DFT results

HSE06 gives coesite (silicon(IV) oxide) a calculated least direct gap of 7.90 eV. Experiment gives SiO2 (P42/mnm) an optical gap of 8.75 eV (single crystal, 290 K, optical absorption threshold).
HSE06 predicts that InAsTe (Pnma, orthorhombic) has a calculated least direct gap of 0.72 eV.